Calculated properties

AgSbSe (#62)
functional: MN15-L
median energy of the optical transitions: 2.922 eV

MgZn2Al2 (#139), (100) surface plane, thickness t = 11.6 Å
functional: PBEsol
work function: 4.3 eV

Zr3GeO8 (#121)
functional: DD-RSH-CAM
calculated widest gap near the Fermi level: 6.741 eV
calculated gap between filled and empty levels: 6.741 eV

Ge3Si4 (R-3m), neutral Ge interstitial, 42-atom cell, Si-rich
functional: PBEsol
formation energy: 3.0 eV

Ti4TaMn (#12), (010) surface plane, thickness t = 8.9 Å
functional: r2SCAN
density of states within about 0.2 eV of the Fermi level: 1.115 states/eV per atom

Zn3CdSn4As6Sb2 (#1)
functional: r2SCAN
volume: 28 Å³ per atom

NiAs-type titanium(II) selenide, (11-20) surface plane, thickness t = 8.4 Å
functional: r2SCAN
surface energy: 1.0 J/m²

KRhO2 (#166), point defect Co_Rh, substituted fraction x = 1/7
functional: vdW-DF2
substitution energy: -0.1 eV

Ta4NbC4 (#87), (001) surface plane, thickness t = 8.9 Å
functional: r2SCAN
surface energy: 2.0 J/m²

Mn2ZnGa (Fm-3m), (110) surface, 4.1 Å film
functional: r2SCAN+rVV10
work function: 4.3 eV

ScInGaAlO6 (#146)
functional: PBEsol
bulk modulus: 144 GPa

Ba5Ga5Sn (#187), neutral point defect Sn_Ga (4-fold site), cell size N_atoms = 33
functional: r2SCAN
mean outward shift of the defect site's first shell of neighbours: 0.144 Å
largest shift of a host atom: 0.154 Å

TaCrN (#157), point defect O_N (site 2 of 2), substituted fraction x = 1/9
functional: PBEsol
substitution energy: -0.2 eV

HgTe (P3221), Fe substituting for Hg, 1 in 12
functional: B1WC
calculated widest gap near the Fermi level: 1.203 eV
calculated gap between filled and empty levels: 1.203 eV
net spin moment of the cell: 4 μB
largest spin moment on one atom: 3.460 μB
observed: undoped HgTe (F-43m): band gap = 0 eV (a semimetal, at an unstated temperature)

In6GaTe4Se3 (#8), point defect S_Se (site 3 of 3), substituted fraction x = 1/9
functional: MS0
remark: doubtful: it includes the strain energy of another functional's geometry
substitution energy: 0.1 eV

Ti2VGe6 (#21)
functional: TASK
density of states within about 0.2 eV of the Fermi level: 0.348 states/eV per atom

Pt2CuIn (#139), (100) surface plane, thickness t = 6.0 Å
functional: r2SCAN+SOC
surface energy: 1.6 J/m²

SrHfSb2 (#166)
functional: r2SCAN
density of states within about 0.2 eV of the Fermi level: 0.172 states/eV per atom
mean Fermi velocity: 5.731 10⁵ m/s

WPtAl (#119), neutral point defect C_i, cell size N_atoms = 24
functional: WC
density of states within about 0.4 eV of the Fermi level: 0.508 states/eV per atom

HfZrSnS2Se4 (#8)
functional: HSE06+D3(BJ)
remark: doubtful: it includes the strain energy of another functional's geometry
energy of mixing from Hf2SnS2Se4 and Zr2SnS2Se4 in the P3m1 structure: 0.334 meV/atom

Ga6P3AsSb2 (#156), neutral point defect V_Ga (site 1 of 6), 36-atom host supercell, chemical potentials taken from the elemental phases
functional: PBEsol
remark: doubtful
formation energy: 1.9 eV

PtSSe (#6), 2D form, 1-layer
functional: HSE06+D3
ionization energy: 6.4 eV

V3PtN (#12), (100) surface plane, thickness t = 13.2 Å
functional: r2SCAN
density of states within about 0.2 eV of the Fermi level: 0.819 states/eV per atom

ordered Hg0.5Zn0.5S (#122), point defect Li_Zn, substituted fraction x = 1/8
functional: MACE-MPA-0 (machine-learned potential)
substitution energy: -0.3 eV